Simulation summary

Task: estimate the HSE06 result for a random mixed crystal of LaY$_x$In$_{1-x}$O$_3$ (x = 0.25) (Pnma).
Answer: calculated energy gap 4.78 eV

Task: estimate the HSE06 result for a random mixed crystal of (Bi$_x$B$_{1-x}$)$_2$Te$_3$ (x = 0.9335) (R$\bar{3}$m) (remark: The cell didn't keep the structure that is given, since its atoms moved up to 1.2 Å from their sites, so its values are those of a distorted form).
Answer: calculated energy gap 1.08 eV

Task: estimate the HSE06 result for a random alloy of CaV0.5Ti0.5O3 (Pnma).
Answer: calculated energy gap 2.04 eV

Task: estimate the HSE06 result for a random alloy of AgGa0.5In0.5O2 (R-3m).
Answer: calculated energy gap 1.76 eV

Q: What does HSE06 give for a random mixed crystal of B$_x$Ga$_{1-x}$N (x = 0.969) (F$\bar{4}$3m)?
A: The calculated energy gap is 5.71 eV.

Task: estimate the HSE06 result for a random mixed crystal of ZnSe$_{1-x}$O$_x$ (x = 0.036) (P6$_3$mc).
Answer: calculated energy gap 2.23 eV

Q: What does HSE06 give for a random mixed crystal of Ag$_x$Cu$_{1-x}$AlO$_2$ (x = 0.633) (R$\bar{3}$m)?
A: The calculated energy gap is 2.92 eV.

Task: estimate the HSE06 result for a random mixed crystal of Lu$_x$Bi$_{1-x}$VO$_4$ (x = 0.5) (I4$_1$/amd).
Answer: calculated energy gap 4.16 eV

Q: What does r2SCAN+rVV10 give for C5H4AgN2O6Re (P2_1/c, no. 14)?
A: The calculated energy gap is 1.59 eV.

Q: What does HSE06 give for a random alloy of GdTi0.625Ga0.375O3 (Pnma)?
A: The calculated energy gap is 2.31 eV.

Task: estimate the HSE06 result for a random mixed crystal of Al$_x$B$_{1-x}$As (x = 0.923) (F$\bar{4}$3m).
Answer: calculated energy gap 2.00 eV

Q: What does r²SCAN give for L12 Fe3Ga (Pm-3m)?
A: The calculated energy gap is 0.00 eV.

Task: estimate the r2SCAN+rVV10 result for trigonal Nb$_3$SeI$_7$ (P3m1).
Answer: calculated energy gap 0.63 eV

Q: What does HSE06 give for a random alloy of Se0.938Fe0.062O2 (P42/mbc) (remark: The cell didn't keep the structure that is given, since its atoms moved up to 1.2 Å from their sites and it was strained by 5%, so its values are those of a distorted form)?
A: The calculated energy gap is 1.83 eV.

Q: What does HSE06 give for a random mixed crystal of ZnTe$_{1-x}$Se$_x$ (x = 0.622) (F$\bar{4}$3m)?
A: The calculated energy gap is 2.14 eV.

Q: What does r2SCAN+U give for BiFeO3 (P4mm)?
A: The calculated energy gap is 2.10 eV.

Q: What does r2SCAN+rVV10 give for orthorhombic Zn$_3$HgTe$_4$ (Pmn2$_1$)?
A: The calculated energy gap is 1.18 eV.

In the lab, MgSiP2 (I-42d) shows a band gap of 2.34 eV (chalcopyrite, UV-vis-NIR transmittance).
Q: What does r²SCAN give for chalcopyrite MgSiP$_2$ (I$\bar{4}$2d)?
A: The calculated energy gap is 1.62 eV.

Q: What does HSE06 give for a random mixed crystal of Pt$_x$Hf$_{1-x}$Se$_2$ (x = 0.857) (P$\bar{3}$m1)?
A: The calculated energy gap is 0.74 eV.

Task: estimate the HSE06 result for a random alloy of VSbO5 (C2/c).
Answer: calculated energy gap 2.79 eV

In experiments on InSb2Se4Br (C2/m), the band gap is 1.35 eV (UV-vis diffuse reflectance).
Q: What does r2SCAN+rVV10 give for InSb2Se4Br (C2/m)?
A: The calculated energy gap is 1.27 eV.

Task: estimate the HSE06 result for a random mixed crystal of (As$_x$Ni$_{1-x}$)$_2$Se$_3$ (x = 0.75) (P2$_1$/c) (remark: The cell didn't keep the structure that is given, since its atoms moved up to 0.9 Å from their sites, so its values are those of a distorted form).
Answer: calculated energy gap 0.58 eV

Q: What does r²SCAN give for orthorhombic Sc$_5$Ge$_2$Te$_2$ (Cmce)?
A: The calculated energy gap is 0.00 eV.

Q: What does HSE06 give for a random mixed crystal of Sr$_{1.1}$Ba$_{1.9}$V$_2$O$_8$ (R$\bar{3}$m)?
A: The calculated energy gap is 5.34 eV.